{"formula": "IrCaP", "sg": "No. 198", "xc": "r²SCAN", "quadrupole coupling size (Ir) [MHz]": 582, "highest NQR line (Ir) [MHz]": 291}
{"formula": "AlMn3Ti2", "sg": "No. 194", "xc": "r²SCAN", "energy above hull [meV/atom]": 50}
{"formula": "copper magnesium tin selenide", "sg": "No. 82", "xc": "GW (G0W0@HSE06)", "computed least direct gap [eV]": 1.28, "computed band gap with spin-orbit coupling [eV]": 1.25, "computed least direct gap with spin-orbit coupling [eV]": 1.25}
{"formula": "FeSc6Te2", "sg": "No. 189", "xc": "r2SCAN + spin-orbit coupling", "magnetic anisotropy constant [MJ/m³]": -0.10, "magnetic anisotropy energy [meV per magnetic atom]": -0.13}
{"formula": "Li2B6O9F2", "sg": "No. 9", "case": "O_F center, position 4a, x/a = 0.27, y/b = 0.36, z/c = 0.15", "xc": "r2SCAN with HSE06 band edges", "emission peak if radiative (electron capture at charge 0) [eV]": 4.14}
{"formula": "AuLi3Se2", "sg": "No. 72", "xc": "r²SCAN", "field gradient Vzz (Au) [×10²¹ V/m²]": -45.1, "field gradient's asymmetry (Au)": 0.31, "quadrupole coupling size (Au) [MHz]": 597, "highest NQR line (Au) [MHz]": 303}
{"formula": "PbS(111) on a Cu2MgSiS4(010) substrate", "xc": "r2SCAN+rVV10 with HSE06 band edges", "remark": "this method missed its lab check", "conduction offset (film less substrate) [eV]": -1.04}
{"formula": "In2EuP2", "sg": "No. 194", "xc": "r2SCAN+U", "Curie Weiss temperature [K]": 27, "observed": "Curie-Weiss temperature = 24 K (along c, by magnetic susceptibility, on a single crystal)"}
{"formula": "amorphous O60La20Al20", "case": "Se_Al center, arithmetic mean over sites", "xc": "HSE06", "remark": "this method failed its lab check; a learned potential made the glass; only 2 of 6 sites gave a value", "effective correlation energy U (charge +2) [eV]": -1.01, "effective correlation energy U (charge +1) [eV]": 3.09}
{"formula": "NiAuGa", "sg": "Cmcm", "xc": "r²SCAN", "field gradient Vzz (Au) [×10²¹ V/m²]": 14.1, "field gradient's asymmetry (Au)": 0.23}
{"formula": "Ga3Ni12Ta", "sg": "No. 123", "xc": "r2SCAN + spin-orbit coupling", "orbital moments (spins along c, Ta) [μB]": -0.002, "orbital moments (spins along a, Ta) [μB]": -0.001}
{"formula": "MnMg2BiO6", "sg": "No. 146", "xc": "r2SCAN + spin-orbit coupling", "orbital moments (spins along c, Mn) [μB]": -0.016, "orbital moments (spins along a, Mn) [μB]": -0.017}
{"formula": "Ni5Mn", "sg": "No. 123", "xc": "r2SCAN + spin-orbit coupling", "orbital moments (spins along c, Mn) [μB]": 0.012, "orbital moments (spins along a, Mn) [μB]": 0.016}
{"formula": "Fe2K2Br7", "sg": "No. 2", "xc": "HSE06", "computed least direct gap [eV]": 2.10}
{"formula": "Sn2ZnBeAs4", "sg": "No. 82", "case": "V_As center", "xc": "HSE06", "transition level above valence band (+1/0) [eV]": 0.25, "transition level below conduction band (+1/0) [eV]": 0.90, "transition level above valence band (0/-1) [eV]": 0.54, "transition level below conduction band (0/-1) [eV]": 0.61}
{"formula": "BiMg2SrSb", "sg": "No. 156", "xc": "r2SCAN+rVV10 and r2SCAN", "hole polaron mass [m_e]": 0.49}
{"formula": "CdGeAs2(101) on an AgGaSe2(101) substrate, lattice match 2", "xc": "r2SCAN+rVV10", "remark": "this method missed its lab check", "valence offset (film less substrate) [eV]": 0.28, "conduction offset (film less substrate) [eV]": -0.42}
{"formula": "Ir2S3", "sg": "Pbcn", "case": "Ir vacancy", "xc": "HSE06", "transition level above valence band (-2/-3) [eV]": 0.66, "transition level below conduction band (-2/-3) [eV]": 1.12}
{"formula": "Sn4MnSe5", "sg": "No. 79", "xc": "r2SCAN + spin-orbit coupling", "orbital moments (spins along [1 −0.71 0.38], Mn) [μB]": 0.013, "orbital moments (spins along [0.70 1 0.05], Mn) [μB]": 0.013}
{"formula": "MnKO2", "sg": "No. 11", "xc": "r²SCAN", "Curie Weiss temperature [K]": -354}
{"formula": "I-Cu2WS4", "sg": "I-42m", "xc": "GW (G0W0@r2SCAN)", "computed least direct gap [eV]": 2.90, "computed band gap with spin-orbit coupling [eV]": 2.51, "computed least direct gap with spin-orbit coupling [eV]": 2.87, "observed": "band gap = 2.1 eV (powder, diffuse reflectance)"}
{"formula": "Nb2Ba5O10", "sg": "No. 36", "case": "free carriers (electrons)", "xc": "HSE06 + spin-orbit coupling", "Seebeck coefficient at 900 K (doping 1e+18 per cm³) [μV/K]": -657, "Seebeck coefficient at 900 K (doping 1e+19 per cm³) [μV/K]": -460, "Seebeck coefficient at 900 K (doping 1e+20 per cm³) [μV/K]": -266, "Seebeck coefficient at 900 K (doping 1e+21 per cm³) [μV/K]": -96}
{"formula": "Li3NbO4", "sg": "P2/c", "case": "Mn on Li's site, site 2f at 0.5 0.87 0.25, in the growth that favours it most", "xc": "r2SCAN with HSE06 band edges", "remark": "further charges may be stable", "formation energy with Fermi level at valence band top (charge 0) [eV]": 1.97}
{"formula": "thallium(I) phosphate", "sg": "No. 173", "xc": "r²SCAN", "computed non-polar reference's band gap [eV]": 3.24}